ZnAl2Se4 (space group I-4) | LAK | calculated energy gap at the LAK level: 3.35 eV [lab value: band gap = 3.52 eV (13 K, optical energy gap)]